Calculated properties

Task: estimate the DFT (LDA) result for MgMn₂SbBi (#156).
Answer: DOS near EF (about ±0.2 eV) 1.115 states/eV per atom, spin polarization near the Fermi level 6.72 % and largest on-site spin moment 0.530 μB

Q: What does DFT-PBE give for Pd3In2AlI2 (I-4m2)?
A: The DOS near EF (about ±0.2 eV) is 0.274 states/eV per atom.

Q: What does DFT-PBEsol give for a nanosheet of zirconium disulfide?
A: The E_vac − E_CBM is 5.35 eV.

Q: What does DFT-PBEsol give for Pt2Mo-type MoNi₂ (+1% equibiaxial strain in (001))?
A: The average volume per atom is 12.0 A^3/atom.

Q: What does DFT-r2SCAN give for Na₂PtC₂ (#164)?
A: The calculated band-gap energy is 0.43 eV.

Q: What does PBE0@PBE give for cesium hexachlorogermanate (#225) (-2.25% equibiaxial strain in (001))?
A: The calculated band-gap energy is 4.13 eV.

Q: What does MACE-MPA-0 (machine-learned potential) give for Sr2BiNbO6 (P4/mmm) (remark: without LO-TO splitting)?
A: The highest phonon wavenumber at q = 0 (without LO–TO splitting) is 746 cm⁻¹.

Task: estimate the revPBE result for MoMnP₂ (#164).
Answer: DOS near EF (about ±0.2 eV) 0.525 states/eV per atom, average Fermi velocity 3.769 10⁵ m/s, spin polarization near the Fermi level -0.14 % and largest on-site spin moment 1.765 μB

Q: What does r2SCAN+rVV10 give for SbNbS4 (P-6m2) (remark: doubtful: it includes the strain energy of another functional's geometry)?
A: The ΔHf is -0.56 eV/atom.

Q: What does DFT (LDA) give for ordered Ge₀.₁₂₅Si₀.₈₇₅ (#215) (-1.2% equibiaxial strain in (001))?
A: The average volume per atom is 19.8 A^3/atom.

Q: What does WC give for ordered GaAs₀.₅Sb₀.₅ (#156)?
A: The average volume per atom is 26.2 A^3/atom.

Q: What does DFT (LDA) give for VSnTiSe₆ (#156) (remark: doubtful: it includes the strain energy of another functional's geometry)?
A: The ΔHf is -0.65 eV/atom.

Task: estimate the PBE+D3(BJ) result for InGaSeS (#156) (pressurized to 3 GPa).
Answer: electron effective mass 0.12 mₑ

Q: What does DFT-PBEsol give for Hf₅Nb₃C₈ (#123) (P4/mmm configuration, 17% heteroatomic pairs)?
A: The cell parameter a is 3.218 Å, the cell parameter along the c axis is 18.20 Å, the ρ is 11.16 g/cm^3 and the avg. NN distance rNN is 2.244 Å.

Task: estimate the DFT-PBE result for rock-salt nickel oxide (-2% equibiaxial strain in (110)).
Answer: ρ 6.750 g/cm^3, avg. NN distance rNN 2.065 Å, distance from oxygen to the closest atom in its first coordination shell 2.065 Å, longest O bond length in the first coordination shell 2.110 Å and out-of-plane strain ε⊥ for the (110) orientation 2.311 %
When unstrained NiO (fcc, Fm-3m) is measured, the density is 6.72 g/cm³.

Q: What does DFT-PBEsol give for α-silicon nitride (#159) (-1% equibiaxial strain in (0001))?
A: The average volume per atom is 10.4 A^3/atom.
Experimentally, unstrained Si3N4 (P31c) has a volume of 10.49 Å³/atom (diffraction).